First-principles data

HfVO4 [I-4m2] by SevenNet-0 (machine-learned potential) (remark: without LO-TO splitting) -> maximum zone-center phonon frequency (no LO-TO splitting) 574 cm⁻¹
NaCu$_{4}$Se$_{3}$ [P4/mmm, tetragonal] by GGA-PBEsol -> computed E$_{gap}$ 0.00 eV
Heusler ScAg$_{2}$In by GGA-PBEsol -> lowest Γ-point phonon frequency excluding acoustic modes (imaginary reported as negative) 99.08 cm⁻¹
Ge$_{2}$CO$_{2}$ [I$\bar{4}$m2, tetragonal], biaxially strained by +1% in the (001) plane, cell otherwise fixed by PBE+D3 (remark: without LO-TO splitting) -> maximum zone-center phonon frequency (no LO-TO splitting) 749 cm⁻¹
Si$_{4}$N$_{4}$SO [Cm, monoclinic] by SevenNet-0+D3(BJ) (machine-learned potential) -> ΔH$_{f}$ -1.39 eV per atom
BaNiCrF7 [C2] by PBE+U -> highest spin magnetic moment among all atomic sites 2.900 μB
Sb$_{2}$Se$_{3}$ [C2/m, monoclinic] by r²SCAN+rVV10 -> computed E$_{gap}$ 0.34 eV [experiment: Sb2Se3 (orthorhombic, Pnma): band gap 1.2 eV]
MgZn3O4 [P3m1], -0.8% biaxial strain in the (0001) plane by HSE06@PBE -> computed E$_{gap}$ 2.99 eV [experiment: Mg0.25Zn0.75O (alloy, wurtzite, P63mc): band gap 3.8 eV (film, 300 K, optical absorption)]
Ge$_{2}$Si [P$\bar{3}$m1, trigonal] by GGA-PBE -> volume per atom 22.6 Å³ per atom
MgIn$_{2}$Te$_{4}$ [I$\bar{4}$, tetragonal], lattice fixed to that of CdIn$_{2}$Te$_{4}$ by GGA-PBEsol (remark: without LO-TO splitting) -> maximum zone-center phonon frequency (no LO-TO splitting) 256 cm⁻¹
MnBC [P$\bar{6}$m2, hexagonal] by GGA-PBEsol -> DOS near E$_{F}$ (about ±0.2 eV) 0.309 states/eV per atom, average v$_{F}$ 4.739 10⁵ m/s, spin polarization near the Fermi level -41.43 %, highest spin magnetic moment among all atomic sites 3.287 μB
Na$_{2}$FBr [R$\bar{3}$m, rhombohedral], lattice fixed to that of Na$_{2}$FCl by GGA-PBEsol -> average nearest-neighbor distance ⟨d$_{NN}$⟩ 2.488 Å, average of the 6 shortest interatomic distances from the Br site 2.772 Å
rock-salt NbC, lattice fixed to that of NbN by GGA-PBE -> bulk modulus 359 GPa [experiment: unstrained NbC (Fm-3m): bulk modulus 296 GPa]
Cu2MgSnS4 [I-4], +1% biaxial strain in the (001) plane by GGA-PBEsol -> computed E$_{g}$^dir 0.169 eV [experiment: Cu2MgSnS4 (I-4): band gap 1.55 eV (film, optical absorption)]
Co2AgAl3 [Cm], at 1.5 GPa by GGA-PBE -> longest Ag bond length in the first coordination shell 3.053 Å, ΔV/V -1.123 %
Ga2Al4SbAs5 [P3m1] by GGA-PBEsol -> mass density 4.309 g/cm³, average nearest-neighbor distance ⟨d$_{NN}$⟩ 2.478 Å, a-axis length 4.058 Å, unit-cell parameter c 20.09 Å, average of the 4 shortest interatomic distances from the Sb site 2.604 Å